DFT results

Crystal & Symmetry & Case & Method & Remark & Result & measured \\
\hline
Cs2Al2P2S & C2/m & - & DFT (r2SCAN) & - & cell volume per atom 28.0 Å³ per atom & - \\
Ag₃CdPt₆ & Pm & - & DFT (r2SCAN) & - & cell volume per atom 16.0 Å³ per atom & - \\
In4AlAs5 & I-4 & - & DFT (r2SCAN) & - & cell volume per atom 27.2 Å³ per atom & - \\
AlWV & I4mm & - & DFT (LDA) & - & near-Fermi-level density of states (DOS, window half-width ≈ 0.2 eV) 0.619 states/eV per atom; average Fermi velocity 3.095 10⁵ m/s & - \\
Ni₂PdCo & R3m & biaxial ε∥ = +1.2%, (0001) plane & EAM (force field) & - & lowest zone-center optical phonon frequency (negative if imaginary) 71.19 1/cm & - \\
MnP-type nickel germanide & - & +1% [001] uniaxial strain & DFT (r2SCAN) & - & first-shell Ni bond distance (max.) 2.857 Å; strain averaged over the two transverse directions -0.312 % & - \\
gallium(III) telluride & I4₁md & biaxial ε∥ = -1.5%, (001) plane & rev-vdW-DF2 & - & cell volume per atom 35.0 Å³ per atom & - \\
In4AlN5 & I-4m2 & - & LC-ωPBE & - & computed smallest direct gap 6.074 eV & - \\
zircon-type scandium vanadate & - & - & DFT-PBEsol & - & lowest zone-center optical phonon frequency (negative if imaginary) 100.1 1/cm; direction-averaged optical dielectric constant 5.097; direction-averaged n(0) 2.258; birefringence (ne − no) 0.205 & - \\
Mg3CdTe4 & P-43m & - & r2SCANh & - & computed smallest direct gap 2.903 eV & Mg3CdTe4 (alloy, F-43m): band gap 2.8 eV (film) \\
Ge₄RuP₄ & P1 & biaxial ε∥ = -1.5%, (001) plane & DD-r2SCANH & - & computed electronic band gap 1.73 eV & - \\
Sr2YScNi4Zn2 & C222 & on the lattice of Sr2YScPt4Zn2 & PBEsol+DMFT & - & computed electronic band gap 0.00 eV & - \\
SnHfTa2S8 & P2/m & - & r2SCAN+D3(BJ) & - & near-Fermi-level density of states (DOS, window half-width ≈ 0.4 eV) 0.369 states/eV per atom & - \\
germanium disulfide & I4̄2d & biaxial ε∥ = +2.4%, (110) plane & DFT (r2SCAN) & - & strain energy Es 4.034 meV atom⁻¹; avg. in-plane stress (+ = tension) 1.106 GPa & - \\
YPd2ZnGa2 & P-3m1 & - & DFT (r2SCAN) & - & resistivity ρ at 300 K 25.4 μΩ·cm & - \\
NiCoNbSi₂ & I4̄m2 & - & DFT (r2SCAN) & - & near-Fermi-level density of states (DOS, window half-width ≈ 0.2 eV) 0.426 states/eV per atom; spin polarisation of the electronic states near the Fermi level -5.72 %; maximum spin magnetic moment on a single atom 0.743 μB & - \\
CdS & P42/mnm & - & DD-r2SCANH+SOC & - & computed electronic band gap 2.87 eV & CdS (P63mc): band gap 2.4 eV (bulk) \\
ScNa₂SbS₄ & P2/m & with the lattice vectors of Na₂ScSbSe₄ & DFT (r2SCAN) & without LO-TO splitting & highest phonon wavenumber at q = 0 (without LO–TO splitting) 268 1/cm & - \\
PbHfGe₂O₈ & Pmmm & - & vdW-DF3-opt1 & - & me* 0.19 m_e & - \\
Ag₂Lu₂Ba₂SeS₅ & Cm & - & DFT (r2SCAN) & without LO-TO splitting & highest phonon wavenumber at q = 0 (without LO–TO splitting) 281 1/cm & - \\
Heusler AlNi₂Ta & - & (001) plane strained biaxially by +1%, remaining dimensions unchanged & DFT-PBEsol & without LO-TO splitting & highest phonon wavenumber at q = 0 (without LO–TO splitting) 296 1/cm & - \\
AlMn₂Ge & I4mm & - & AM05 & - & near-Fermi-level density of states (DOS, window half-width ≈ 0.2 eV) 0.646 states/eV per atom; average Fermi velocity 1.962 10⁵ m/s & - \\
NiCoAl & Cmcm & - & PET-OMat-S (machine-learned potential) & - & lowest zone-center optical phonon frequency (negative if imaginary) 74.07 1/cm & - \\
AlB₃N₄ & P4̄m2 & biaxial ε∥ = +1.2%, (001) plane & hybrid DFT (HSE06) & - & computed electronic band gap 4.79 eV & - \\
CsRbO & F-43m & - & MS1 & - & formation energy from the elements -0.94 eV per atom & - \\
PbSrNa₂I₆ & R3 & - & DFT-PBEsol & - & lowest zone-center optical phonon frequency (negative if imaginary) 28.29 1/cm; direction-averaged optical dielectric constant 4.230; direction-averaged n(0) 2.057; birefringence (ne − no) 0.007 & - \\
copper(I) sulfide & Cmcm & - & DFT-PBEsol & without LO-TO splitting & highest phonon wavenumber at q = 0 (without LO–TO splitting) 398 1/cm & - \\
FeLiCl₆ & P1̄ & - & DFT (r2SCAN) & - & hole effective mass (harmonic mean over directions) 1.512 m_e; G_VRH 10.45 GPa; isotropic Young's modulus in the Voigt–Reuss–Hill (VRH) scheme 26.82 GPa; ω_max(Γ) of the simulation cell 342.1 1/cm; maximum spin magnetic moment on a single atom 2.693 μB; ν (Hill average) 0.283 & - \\
delta′-niobium nitride & P6₃/mmc & - & r2SCAN+SOC & - & near-Fermi-level density of states (DOS, window half-width ≈ 0.4 eV) 0.193 states/eV per atom & - \\
InSr₃O & Pm3̄m & with the lattice vectors of Ba₃InO & DFT-PBEsol & - & average nearest-neighbor distance ⟨dNN⟩ 2.933 Å; average nearest-neighbor distance at the 2-coordinate Sr site 2.708 Å & - \\
Ca₅B₃O₉F & Cm & at p = 4 GPa & DFT (r2SCAN) & without LO-TO splitting & highest phonon wavenumber at q = 0 (without LO–TO splitting) 1371 1/cm & - \\
VB₃ & R3̄m & - & DFT-PBEsol & - & resistivity ρ at 300 K 23.2 μΩ·cm & - \\